{"compound": "In3GaAl2N3AsP2", "space_group": "P1", "method": "PET-OMat-S (machine-learned potential)", "Voigt–Reuss–Hill shear modulus [GPa]": 36.45, "aggregate Young's modulus Y (VRH) [GPa]": 95.65, "maximum phonon frequency at Γ (simulation cell) [cm-1]": 490.8, "mixing energy relative to Ga₄Al₂N₃AsP₂ and In₄Al₂N₃AsP₂ in the R3 structure [meV/atom]": -18.43, "Poisson's ratio (Voigt–Reuss–Hill average)": 0.312, "Vickers hardness (empirical model) [GPa]": 5.504}
{"compound": "Zr6Bi2SbO6", "space_group": "Fmmm", "method": "MACE-MPA-0 (machine-learned potential)", "Voigt–Reuss–Hill shear modulus [GPa]": 44.56, "aggregate Young's modulus Y (VRH) [GPa]": 116.7, "maximum phonon frequency at Γ (simulation cell) [cm-1]": 498.1, "mixing energy relative to Zr₂BiO₂ and Zr₂SbO₂ in the I4/mmm structure [meV/atom]": 0.516, "Poisson's ratio (Voigt–Reuss–Hill average)": 0.309, "longitudinal wave speed c_L in a polycrystal [km s⁻¹]": 4.471}
{"compound": "indium aluminum nitride In₄Al₃N₇", "space_group": "No. 119", "method": "PET-OMat-S (machine-learned potential)", "Voigt–Reuss–Hill shear modulus [GPa]": 77.49, "aggregate Young's modulus Y (VRH) [GPa]": 197.6, "elastic stiffness constant C11 [GPa]": 276.2, "elastic stiffness constant C12 [GPa]": 49.01, "elastic stiffness constant C13 [GPa]": 115.3, "elastic stiffness constant C33 [GPa]": 207.0}
{"compound": "AlGaSe₄Te", "space_group": "No. 82", "method": "PET-OMAD-S (machine-learned potential)", "Voigt–Reuss–Hill shear modulus [GPa]": 22.54, "aggregate Young's modulus Y (VRH) [GPa]": 51.31, "maximum phonon frequency at Γ (simulation cell) [cm-1]": 364.5, "mixing energy relative to Al₂TeSe₄ and Ga₂TeSe₄ in the I4/m structure [meV/atom]": 0.071, "Poisson's ratio (Voigt–Reuss–Hill average)": 0.138, "longitudinal wave speed c_L in a polycrystal [km s⁻¹]": 3.241}
{"compound": "zirconium tantalum aluminum carbide ZrTaAlC", "space_group": "No. 44", "method": "SevenNet-0 (machine-learned potential)", "Voigt–Reuss–Hill shear modulus [GPa]": 49.93, "aggregate Young's modulus Y (VRH) [GPa]": 133.2, "maximum phonon frequency at Γ (simulation cell) [cm-1]": 601.8, "mixing energy relative to Ta₂AlC and Zr₂AlC in the P63/mmc structure [meV/atom]": 3.704, "Poisson's ratio (Voigt–Reuss–Hill average)": 0.334, "longitudinal wave speed c_L in a polycrystal [km s⁻¹]": 4.988}
{"compound": "Ba8Pd4TeS3", "space_group": "C2/m", "method": "PET-OMAD-S+D3(BJ) (machine-learned potential)", "Voigt–Reuss–Hill shear modulus [GPa]": 20.14, "aggregate Young's modulus Y (VRH) [GPa]": 51.63, "maximum phonon frequency at Γ (simulation cell) [cm-1]": 184.3, "mixing energy relative to Ba₂PdS and Ba₂PdTe in the Imma structure [meV/atom]": 9.320, "Poisson's ratio (Voigt–Reuss–Hill average)": 0.282, "longitudinal wave speed c_L in a polycrystal [km s⁻¹]": 3.410}
{"compound": "copper(II) hexafluorosilicate", "space_group": "No. 2", "method": "DFT-PBEsol", "Voigt–Reuss–Hill shear modulus [GPa]": 30.18, "aggregate Young's modulus Y (VRH) [GPa]": 70.60, "highest spin magnetic moment among all atomic sites [μ_B]": 0.756, "Poisson's ratio (Voigt–Reuss–Hill average)": 0.170}
{"compound": "InAlB4N6", "space_group": "P3m1", "method": "DFT-PBEsol", "Voigt–Reuss–Hill shear modulus [GPa]": 150.5, "aggregate Young's modulus Y (VRH) [GPa]": 378.0, "elastic stiffness constant C11 [GPa]": 440.6, "elastic stiffness constant C12 [GPa]": 134.2, "elastic stiffness constant C13 [GPa]": 132.4}
{"compound": "Ca3SO5", "space_group": "Imm2", "method": "HISS", "Voigt–Reuss–Hill shear modulus [GPa]": 35.51, "aggregate Young's modulus Y (VRH) [GPa]": 92.43, "maximum phonon frequency at Γ (simulation cell) [cm-1]": 1015, "Poisson's ratio (Voigt–Reuss–Hill average)": 0.301, "longitudinal wave speed c_L in a polycrystal [km s⁻¹]": 6.462, "S-wave velocity of the polycrystalline material [km s⁻¹]": 3.446}
{"compound": "SrAu3Zn2", "space_group": "P6/mmm", "method": "PET-OMAD-S (machine-learned potential)", "Voigt–Reuss–Hill shear modulus [GPa]": 28.81, "aggregate Young's modulus Y (VRH) [GPa]": 78.04, "elastic stiffness constant C11 [GPa]": 111.0, "elastic stiffness constant C12 [GPa]": 66.11, "elastic stiffness constant C13 [GPa]": 77.96, "elastic stiffness constant C33 [GPa]": 156.8}
{"compound": "GeO₈Pb₃", "space_group": "No. 3", "method": "DFT-PBEsol", "Voigt–Reuss–Hill shear modulus [GPa]": 46.35, "aggregate Young's modulus Y (VRH) [GPa]": 125.3, "maximum phonon frequency at Γ (simulation cell) [cm-1]": 638.9, "mixing energy relative to PbO₂ and GeO₂ in the Pbcn structure [meV/atom]": 37.71, "Poisson's ratio (Voigt–Reuss–Hill average)": 0.352, "longitudinal wave speed c_L in a polycrystal [km s⁻¹]": 4.732}
{"compound": "sphalerite (zinc sulfide)", "method": "DFT (LDA)", "Voigt–Reuss–Hill shear modulus [GPa]": 35.22, "aggregate Young's modulus Y (VRH) [GPa]": 92.80, "elastic stiffness constant C11 [GPa]": 113.9, "elastic stiffness constant C12 [GPa]": 70.06, "elastic stiffness constant C44 [GPa]": 48.38, "Poisson's ratio (Voigt–Reuss–Hill average)": 0.317, "expt.": "shear modulus = 30.9 GPa (isotropic average of measured elastic constants), Young's modulus = 74.5 GPa (Cleartran), C11 = 102.9 GPa (sphalerite, single crystal), C12 = 64.6 GPa (cubic), C44 = 44.83 GPa (zinc blende), Poisson's ratio = 0.318 (zincblende, polycrystal, CVD multispectral grade)"}
{"compound": "strontium mercury tin germanide Sr₃Hg₂SnGe", "space_group": "No. 15", "method": "PET-MAD-S 1.6 (machine-learned potential)", "Voigt–Reuss–Hill shear modulus [GPa]": 21.26, "aggregate Young's modulus Y (VRH) [GPa]": 53.33, "maximum phonon frequency at Γ (simulation cell) [cm-1]": 158.9, "mixing energy relative to Sr₃Hg₂Sn₂ and Sr₃Hg₂Ge₂ in the Immm structure [meV/atom]": 7.062, "Poisson's ratio (Voigt–Reuss–Hill average)": 0.254, "longitudinal wave speed c_L in a polycrystal [km s⁻¹]": 3.149}
{"compound": "CaINSr", "space_group": "No. 166", "method": "PET-OMat-S+D3(BJ) (machine-learned potential)", "Voigt–Reuss–Hill shear modulus [GPa]": 30.09, "aggregate Young's modulus Y (VRH) [GPa]": 75.16, "elastic stiffness constant C11 [GPa]": 98.10, "elastic stiffness constant C12 [GPa]": 33.61, "elastic stiffness constant C13 [GPa]": 24.00, "elastic stiffness constant C33 [GPa]": 90.58}
{"compound": "potassium lithium scandium antimonide KLi₂ScSb₂", "space_group": "No. 12", "method": "DFT-PBEsol", "Voigt–Reuss–Hill shear modulus [GPa]": 20.99, "aggregate Young's modulus Y (VRH) [GPa]": 50.82, "Poisson's ratio (Voigt–Reuss–Hill average)": 0.211, "longitudinal wave speed c_L in a polycrystal [km s⁻¹]": 3.901, "S-wave velocity of the polycrystalline material [km s⁻¹]": 2.362, "Debye temperature Θ_D from the average sound velocity [K]": 265.4}
{"compound": "As₅Ga₃In₃P", "space_group": "No. 1", "method": "SevenNet-0 (machine-learned potential)", "Voigt–Reuss–Hill shear modulus [GPa]": 22.26, "aggregate Young's modulus Y (VRH) [GPa]": 58.36, "maximum phonon frequency at Γ (simulation cell) [cm-1]": 305.7, "mixing energy relative to Ga₆PAs₅ and In₆PAs₅ in the Cm structure [meV/atom]": 14.01, "Poisson's ratio (Voigt–Reuss–Hill average)": 0.311, "Vickers hardness (empirical model) [GPa]": 3.361}
{"compound": "AlInMn₆Sn₄Zr", "space_group": "No. 187", "method": "PET-OMat-S (machine-learned potential)", "Voigt–Reuss–Hill shear modulus [GPa]": 65.60, "aggregate Young's modulus Y (VRH) [GPa]": 156.2, "elastic stiffness constant C11 [GPa]": 175.8, "elastic stiffness constant C12 [GPa]": 41.94, "elastic stiffness constant C13 [GPa]": 27.80, "elastic stiffness constant C33 [GPa]": 211.7}
{"compound": "potassium strontium rhodium hydride KSrRhH₆", "space_group": "No. 216", "method": "DFT-PBEsol", "Voigt–Reuss–Hill shear modulus [GPa]": 20.11, "aggregate Young's modulus Y (VRH) [GPa]": 50.77, "elastic stiffness constant C11 [GPa]": 64.56, "elastic stiffness constant C12 [GPa]": 21.14, "elastic stiffness constant C44 [GPa]": 19.11}
{"compound": "Ti₈Ta₄CoNi₃ intermetallic", "space_group": "No. 139", "method": "EAM (force field)", "remark": "doubtful: it relaxed to a cell whose proportions differ from the given one's by over 8%", "Voigt–Reuss–Hill shear modulus [GPa]": 35.69, "aggregate Young's modulus Y (VRH) [GPa]": 97.60, "maximum phonon frequency at Γ (simulation cell) [cm-1]": 273.2, "Poisson's ratio (Voigt–Reuss–Hill average)": 0.367, "longitudinal wave speed c_L in a polycrystal [km s⁻¹]": 4.434, "S-wave velocity of the polycrystalline material [km s⁻¹]": 2.030}
{"compound": "cesium scandium sulfide CsScS₂", "space_group": "No. 194", "method": "PET-OMAD-S (machine-learned potential)", "Voigt–Reuss–Hill shear modulus [GPa]": 29.73, "aggregate Young's modulus Y (VRH) [GPa]": 74.48, "elastic stiffness constant C11 [GPa]": 85.78, "elastic stiffness constant C12 [GPa]": 29.79, "elastic stiffness constant C13 [GPa]": 27.88, "elastic stiffness constant C33 [GPa]": 111.9}
{"compound": "Se₂TeY₂", "space_group": "No. 71", "method": "HSE12", "Voigt–Reuss–Hill shear modulus [GPa]": 23.01, "aggregate Young's modulus Y (VRH) [GPa]": 58.51, "Poisson's ratio (Voigt–Reuss–Hill average)": 0.272, "longitudinal wave speed c_L in a polycrystal [km s⁻¹]": 3.913, "S-wave velocity of the polycrystalline material [km s⁻¹]": 2.192, "Debye temperature Θ_D from the average sound velocity [K]": 228.5}
{"compound": "MnRhCoZn intermetallic", "space_group": "No. 216", "method": "PET-OMat-S (machine-learned potential)", "Voigt–Reuss–Hill shear modulus [GPa]": 49.45, "aggregate Young's modulus Y (VRH) [GPa]": 131.8, "elastic stiffness constant C11 [GPa]": 150.6, "elastic stiffness constant C12 [GPa]": 121.5, "elastic stiffness constant C44 [GPa]": 104.9, "Poisson's ratio (Voigt–Reuss–Hill average)": 0.333}
{"compound": "ordered CdAl₀.₅In₁.₅O₄", "space_group": "No. 166", "method": "DFT-HSE06", "Voigt–Reuss–Hill shear modulus [GPa]": 57.92, "aggregate Young's modulus Y (VRH) [GPa]": 154.5, "mixing energy relative to CdIn₂O₄ and CdAl₂O₄ in the Fd3̄m structure [meV/atom]": 31.25, "Poisson's ratio (Voigt–Reuss–Hill average)": 0.333, "longitudinal wave speed c_L in a polycrystal [km s⁻¹]": 5.910, "S-wave velocity of the polycrystalline material [km s⁻¹]": 2.955}
{"compound": "Ca3SnPb2Hg3O6Cl6", "space_group": "Cm", "method": "MACE-MPA-0 (machine-learned potential)", "Voigt–Reuss–Hill shear modulus [GPa]": 15.08, "aggregate Young's modulus Y (VRH) [GPa]": 40.07, "maximum phonon frequency at Γ (simulation cell) [cm-1]": 555.9, "mixing energy relative to CaPbHgO₂Cl₂ and CaSnHgO₂Cl₂ in the Cm structure [meV/atom]": -3.580, "Poisson's ratio (Voigt–Reuss–Hill average)": 0.329, "longitudinal wave speed c_L in a polycrystal [km s⁻¹]": 3.206}
{"compound": "mercury phosphide HgP₂", "space_group": "No. 33", "method": "SevenNet-l3i5 (machine-learned potential)", "Voigt–Reuss–Hill shear modulus [GPa]": 15.40, "aggregate Young's modulus Y (VRH) [GPa]": 42.50, "Poisson's ratio (Voigt–Reuss–Hill average)": 0.380, "longitudinal wave speed c_L in a polycrystal [km s⁻¹]": 3.627, "S-wave velocity of the polycrystalline material [km s⁻¹]": 1.595, "Debye temperature Θ_D from the average sound velocity [K]": 185.8}
{"compound": "Fe₃Co₅Ni₂ intermetallic", "space_group": "No. 8", "method": "MACE-MPA-0 (machine-learned potential)", "Voigt–Reuss–Hill shear modulus [GPa]": 63.75, "aggregate Young's modulus Y (VRH) [GPa]": 169.6, "Poisson's ratio (Voigt–Reuss–Hill average)": 0.330, "longitudinal wave speed c_L in a polycrystal [km s⁻¹]": 5.423, "S-wave velocity of the polycrystalline material [km s⁻¹]": 2.734, "Debye temperature Θ_D from the average sound velocity [K]": 406.9}
{"compound": "MnCo₃Ni₄Al₈ intermetallic", "space_group": "No. 139", "method": "MACE-MPA-0 (machine-learned potential)", "Voigt–Reuss–Hill shear modulus [GPa]": 84.81, "aggregate Young's modulus Y (VRH) [GPa]": 217.0, "maximum phonon frequency at Γ (simulation cell) [cm-1]": 349.2, "mixing energy relative to MnNiAl₂ and CoNiAl₂ in the P4/mmm structure [meV/atom]": 11.28, "Poisson's ratio (Voigt–Reuss–Hill average)": 0.279, "longitudinal wave speed c_L in a polycrystal [km s⁻¹]": 6.835}
{"compound": "Cs2KHSe2O8", "space_group": "C2/m", "method": "DFT-PBEsol", "Voigt–Reuss–Hill shear modulus [GPa]": 8.89, "aggregate Young's modulus Y (VRH) [GPa]": 23.06, "maximum phonon frequency at Γ (simulation cell) [cm-1]": 1521, "Poisson's ratio (Voigt–Reuss–Hill average)": 0.297, "longitudinal wave speed c_L in a polycrystal [km s⁻¹]": 2.823, "S-wave velocity of the polycrystalline material [km s⁻¹]": 1.517}
{"compound": "Cd₂HgSe₂Te", "space_group": "No. 8", "method": "Stillinger-Weber (force field)", "Voigt–Reuss–Hill shear modulus [GPa]": 22.87, "aggregate Young's modulus Y (VRH) [GPa]": 59.34, "Poisson's ratio (Voigt–Reuss–Hill average)": 0.297, "longitudinal wave speed c_L in a polycrystal [km s⁻¹]": 3.464, "S-wave velocity of the polycrystalline material [km s⁻¹]": 1.860, "Debye temperature Θ_D from the average sound velocity [K]": 199.5}
{"compound": "C₈HfSi₄TaW₂", "space_group": "No. 8", "method": "PET-MAD-S 1.6 (machine-learned potential)", "Voigt–Reuss–Hill shear modulus [GPa]": 103.9, "aggregate Young's modulus Y (VRH) [GPa]": 267.3, "maximum phonon frequency at Γ (simulation cell) [cm-1]": 808.3, "mixing energy relative to HfWSi₂C₄ and TaWSi₂C₄ in the P3m1 structure [meV/atom]": -4.017, "Poisson's ratio (Voigt–Reuss–Hill average)": 0.286, "longitudinal wave speed c_L in a polycrystal [km s⁻¹]": 6.556}
{"compound": "ZrAuCu intermetallic", "space_group": "No. 187", "method": "EAM (force field)", "Voigt–Reuss–Hill shear modulus [GPa]": 24.92, "aggregate Young's modulus Y (VRH) [GPa]": 69.91, "elastic stiffness constant C11 [GPa]": 151.8, "elastic stiffness constant C12 [GPa]": 108.0, "elastic stiffness constant C13 [GPa]": 89.68, "elastic stiffness constant C33 [GPa]": 204.4}
{"compound": "BiBrSr₄Te₂", "space_group": "No. 139", "method": "MACE-MPA-0+D3(BJ) (machine-learned potential)", "Voigt–Reuss–Hill shear modulus [GPa]": 20.31, "aggregate Young's modulus Y (VRH) [GPa]": 51.31, "elastic stiffness constant C11 [GPa]": 85.53, "elastic stiffness constant C12 [GPa]": 13.57, "elastic stiffness constant C13 [GPa]": 14.82, "elastic stiffness constant C33 [GPa]": 69.26}